Computed values

trigonal GeSi<sub>5</sub> (P3m1, no. 156) (+2% uniaxial strain along [0001]) was studied in PBE, where its mean atomic volume equals 21.2 Å³ per atom.
monoclinic PbSi<sub>7</sub> (Pm, no. 6) was studied in PET-OMAD-S (machine-learned potential), where its mean atomic volume equals 22.0 Å³ per atom.
hexagonal ordered InSe<sub>0.5</sub>S<sub>0.5</sub> (P-6m2, no. 187) was studied in vdW-DF-cx, where its mean atomic volume equals 28.3 Å³ per atom.
Within r2SCAN+SOC, hexagonal ThAu<sub>2</sub> (P6/mmm, no. 191) is found to have a mean atomic volume of 22.6 Å³ per atom. In experiments on ThAu2 (P6/mmm), the volume is 22.06 Å³/atom (diffraction).
Within vdW-DF-C09, MoAl2 (I4/mmm) is found to have a mean atomic volume of 15.3 Å³ per atom.
trigonal ordered W<sub>0.25</sub>Mo<sub>0.75</sub>Se<sub>0.5</sub>Te<sub>1.5</sub> (P3m1, no. 156) (+3% uniaxial strain along [1-100]) was studied in rev-vdW-DF2, where its mean atomic volume equals 24.5 Å³ per atom.
Within rev-vdW-DF2, trigonal ordered In<sub>0.5</sub>Sc<sub>0.5</sub>N (P3m1, no. 156) (+2% uniaxial strain along [1-100]) is found to have a mean atomic volume of 15.3 Å³ per atom.
TiMoSi4 (F222) was studied in MACE-MPA-0 (machine-learned potential), where its mean atomic volume equals 13.7 Å³ per atom.